Ca₃NiSi₆ [P3̄m1, trigonal] | GGA-PBEsol | net magnetization: 0.00 Bohr magnetons per atom
YOsO₄ [P1̄, triclinic] | HSE | net magnetization: 0.00 Bohr magnetons per atom
Hf₂TiTaGa₂ [P4̄m2, tetragonal] | r²SCAN (remark: the magnetic order is undecided) | net magnetization: 0.00 Bohr magnetons per atom
FeNi₂ [Immm, orthorhombic] | r²SCAN | net magnetization: 1.40 Bohr magnetons per atom; vs observed: FeNi2 (alloy, Fm-3m): saturation moment per atom 1.444 μB (2 K, SQUID)
Na₂Pa₂Ta₂O₁₁ [C2/c, monoclinic] | r²SCANh | net magnetization: 0.00 Bohr magnetons per atom
MgIrZn₂ [Fm3̄m, cubic] | r²SCAN | net magnetization: 0.00 Bohr magnetons per atom
NiScAlS₄ [Pnma, orthorhombic] | HSE06+D3 | net magnetization: 0.00 Bohr magnetons per atom
ordered MgAl₂Se₃.₅S₀.₅ [R3m, rhombohedral] | r²SCAN | net magnetization: 0.00 Bohr magnetons per atom
Li₇Au₃Bi₆ [I4̄3d, cubic] | r²SCAN | net magnetization: 0.00 Bohr magnetons per atom
Tl₄SnS₄ [P2/m, monoclinic] | r²SCAN+rVV10 | net magnetization: 0.00 Bohr magnetons per atom
Mo₅N₄ [Pmm2, orthorhombic] | r²SCAN | net magnetization: 0.00 Bohr magnetons per atom
ScFeC [P4₂/mmc, tetragonal] | r²SCAN | net magnetization: 0.00 Bohr magnetons per atom
Pd3Te2 [Pnn2] | r²SCAN+rVV10 | net magnetization: 0.00 Bohr magnetons per atom
LaNbF7 [P21] | HSE06+D3 (remark: the magnetic order is undecided) | net magnetization: 0.00 Bohr magnetons per atom
Y₆O₈(O₂) [P2₁/c, monoclinic] | r²SCAN | net magnetization: 0.00 Bohr magnetons per atom
SrCa(CO3)2 [R-3] | r²SCAN | net magnetization: 0.00 Bohr magnetons per atom